MgCdSi₂SbP₃ (space group P1); PET-OMat-S (machine-learned potential); bulk modulus B0 63 GPa
SiGe (space group P3m1); revTPSS; calculated min. direct gap 0.803 eV
Gd₃GaC (space group Pm3̄m); DFT-r2SCAN; total magnetic moment per atom 4.25 μB per atom
MoNi3Zn2 (space group P4/mmm); PET-OMat-S (machine-learned potential); bulk modulus B0 171 GPa
CsO4I (space group I41/amd); DFT-HSE06 (remark: doubtful: two programs disagree under PBEsol); calculated band gap 4.73 eV
BeMgSnSiP₄ (space group I4̄); HISS; calculated band gap 2.13 eV
V₆NbMo (space group Amm2); DFT-PBEsol (remark: without LO-TO splitting); highest Γ-point phonon frequency 282 1/cm
matlockite-type BaFI (space group P4/nmm); DFT-r2SCAN; volume 29.2 Å3/atom [experiment: volume = 28.74 Å³/atom (diffraction)]
YNi₂In₄ (space group I4/mmm); AM05; E_f -0.10 eV per atom
Al₂ScPd₂ (space group C2/m); PET-MAD-S 1.6 (machine-learned potential); wavenumber of the lowest-lying optical phonon at the Brillouin zone centre (negative if imaginary) 81.12 1/cm
SnSiGe₂ (space group P4̄m2); DFT-HSE06; calculated min. direct gap 0.724 eV
MgHgZn2Se4 (space group I-42m); DFT-r2SCAN; wavenumber of the lowest-lying optical phonon at the Brillouin zone centre (negative if imaginary) 42.27 1/cm; mean phonon thermal conductivity κph at a temperature of 300 K 2.776 W/mK; in-plane (⊥ c) lattice thermal conductivity at 300 K 2.957 W/mK; lattice thermal conductivity in the c direction at 300 K 2.414 W/mK; directionally averaged lattice thermal conductivity at 300 K without isotope scattering 2.830 W/mK
zinc-blende ZnSe (space group F4̄3m); PBEsol+U; calculated band gap 1.35 eV [experiment: band gap = 2.7 eV (bulk)]
Lu₂Al₂GaN₅ (space group R3̄m); DFT-PBEsol; elastic Debye temperature θD 549.2 K
PbB₂SnO₆ (space group R3̄); DFT-HSE06; volume 12.2 Å3/atom
Ti (titanium) (space group P6/mmm), uniaxially strained by +1.2% along [11̄00]; DFT-r2SCAN; ⟨vF⟩ 2.161 10⁵ m/s; strain energy Es 1.331 meV per atom; uniaxial stress (tension positive) 2.124 GPa
chalcopyrite beryllium silicon nitride (space group I4̄2d); MACE-MPA-0 (machine-learned potential); volume 8.5 Å3/atom [experiment: BeSiN2 (Pna21): volume = 8.36 Å³/atom (diffraction)]
tetradymite-type Bi₂Te₂Se, under uniaxial strain of +3% in the [11̄00] direction, other dimensions fixed; HSE06+D3(BJ); calculated min. direct gap 0.315 eV; strain energy Es 7.399 meV per atom; uniaxial stress (tension positive) 2.516 GPa [experiment: unstrained Bi2Te2Se (R-3m): band gap = 0.3 eV]
LaAu4Ag2 (space group I4/mmm); HSE12s; electronic density of states near the Fermi level (within about 0.2 eV) 0.436 states/eV per atom
Hf₃Mo (space group Immm), same cell size and shape as Ti₃Mo; DFT-r2SCAN (remark: without LO-TO splitting); highest Γ-point phonon frequency 219 1/cm
Sc3Sb2S (space group P-3m1); HISS; volume 22.4 Å3/atom
Cs₂LaAgI₆ (space group P3̄m1); r²SCAN+D4; E_f -1.70 eV per atom
Hg3ZnSe2Te2 (space group R3m); PET-MAD-S 1.6 (machine-learned potential); E_f -0.31 eV per atom
Cr₂NiAu₃Pd₂ (space group Fmmm); DFT-PBEsol; E_f 0.05 eV per atom